{"compound": "HfNi2Ge", "space_group": "P63/mmc", "method": "LDA", "E_form [eV/atom]": -0.70}
{"compound": "Li2ScRhO4", "space_group": "P2/m", "method": "optB88-vdW", "E_form [eV/atom]": -2.46}
{"compound": "Zr6PtSb2", "space_group": "P-62m", "system": "(11-20) in-plane biaxial strain of +3.6%, no out-of-plane cell relaxation", "method": "SevenNet-l3i5 (machine-learned potential)", "remark": "without LO-TO splitting", "top zone-centre optical mode [cm-1]": 185}
{"compound": "Ga4NP2Sb", "space_group": "P3m1", "system": "-2% axial strain in the [1-100] direction", "method": "MACE-MPA-0 (machine-learned potential)", "average volume per atom [Å³/atom]": 20.2}
{"compound": "distrontium silicate", "space_group": "Fddd", "method": "r²SCAN", "εs": 8.2}
{"compound": "ordered Ga0.5Al0.5P0.25As0.75", "space_group": "Amm2", "method": "r²SCAN", "E_form [eV/atom]": -0.56}
{"compound": "CaSn2Se3", "space_group": "Immm", "method": "PET-OMat-S+D3(BJ) (machine-learned potential)", "average volume per atom [Å³/atom]": 26.6}
{"compound": "YScCuAg", "space_group": "F-43m", "method": "PET-OMat-S (machine-learned potential)", "K0 [GPa]": 72}
{"compound": "chalcopyrite MgSnAs2", "system": "at the lattice parameters of CdSnAs2", "method": "r²SCAN", "mean nearest-neighbour distance [angstrom]": 2.639, "average of the 4 shortest interatomic distances from the Mg site [angstrom]": 2.646}
{"compound": "K2Mg2PAs", "space_group": "P4mm", "method": "PET-MAD-S 1.6 (machine-learned potential)", "remark": "without LO-TO splitting", "top zone-centre optical mode [cm-1]": 322}
{"compound": "FeRu2Co3Ga6", "space_group": "C2/m", "method": "HSE06", "computed bandgap [eV]": 0.00}
{"compound": "Sc3Bi2Te", "space_group": "C2/m", "method": "r2SCAN+SOC", "DOS near EF (about ±0.4 eV) [states/eV per atom]": 0.508}
{"compound": "ordered Sc3Ta0.5Nb0.5O", "space_group": "Fm-3m", "method": "PBEsol+DMFT", "highest long-lived on-site d-electron moment in the paramagnetic (PM) phase [Bohr magnetons]": 0.462, "largest instantaneous d-shell magnetic moment [Bohr magnetons]": 1.888, "quasiparticle mass renormalization": 1.075}
{"compound": "ordered YSb0.75As0.25", "space_group": "Pm-3m", "method": "vdW-DF-C09", "average volume per atom [Å³/atom]": 27.6}
{"compound": "SrAuZn3", "space_group": "Fmm2", "method": "r²SCAN", "average volume per atom [Å³/atom]": 20.6}
{"compound": "Mg2Zn3Al", "space_group": "R-3m", "method": "vdW-DF2", "DOS near EF (about ±0.4 eV) [states/eV per atom]": 0.373}
{"compound": "CuSi2P3", "space_group": "Imm2", "method": "r²SCAN", "remark": "without LO-TO splitting", "top zone-centre optical mode [cm-1]": 529}
{"compound": "Al2Ga2NAs3", "space_group": "Cm", "method": "GFN1-xTB (tight binding)", "remark": "without LO-TO splitting", "top zone-centre optical mode [cm-1]": 400}
{"compound": "NiPdSn", "space_group": "I4/mmm", "method": "PBEsol", "E_form [eV/atom]": -0.31}
{"compound": "In2AlAsSb2", "space_group": "I-4m2", "method": "PBEsol+D3", "E_form [eV/atom]": -0.12}
{"compound": "CdSb2", "space_group": "Pna21", "method": "r²SCAN", "average volume per atom [Å³/atom]": 36.0}
{"compound": "Sc3CuO6", "space_group": "P-1", "system": "(010)-plane biaxial strain: +1.5%", "method": "mTASK", "computed bandgap [eV]": 1.18}
{"compound": "NiRhAl2", "space_group": "P4/mmm", "method": "PBEsol", "minimum optical phonon frequency ω_min at the Γ point (imaginary modes negative) [cm-1]": 126.5}
{"compound": "RbCdSb", "space_group": "P63/mmc", "method": "LC-ωPBE", "computed bandgap [eV]": 4.97}
{"compound": "chalcopyrite magnesium germanium diphosphide", "system": "applied [100]–[001] shear of +1.5%", "method": "LC-ωPBE+SOC", "minimum optical phonon frequency ω_min at the Γ point (imaginary modes negative) [cm-1]": 126.8}
{"compound": "AlBAs2", "space_group": "P-4m2", "method": "r2SCAN0", "computed bandgap [eV]": 2.08}
{"compound": "fcc iridium", "space_group": "Fm-3m", "method": "PET-OMAD-S (machine-learned potential)", "average volume per atom [Å³/atom]": 14.0, "expt.": "volume 14.15 Å³/atom (diffraction)"}
{"compound": "Ti2MoAu", "space_group": "Fm-3m", "method": "PBEsol", "electrical resistivity at 300 K [μΩ cm]": 23.2}
{"compound": "CsCoS2", "space_group": "Immm", "method": "HSE06", "magnetic moment [μB/atom]": 1.00}
{"compound": "gamma-TeO2", "space_group": "P212121", "system": "-3.6% uniaxial strain along [100]", "method": "HSE06", "computed bandgap [eV]": 4.23, "expt.": "unstrained TeO2 (P41212): band gap 3.58 eV (powder, 295 K, diffuse reflectance)"}
{"compound": "FrFeF6", "space_group": "R-3m", "system": "at the lattice parameters of FrRuF6", "method": "PBEsol", "magnetic moment [μB/atom]": 0.38}
{"compound": "Ag2ZnGeSe3S", "space_group": "Cm", "method": "PBEsol", "average volume per atom [Å³/atom]": 23.3}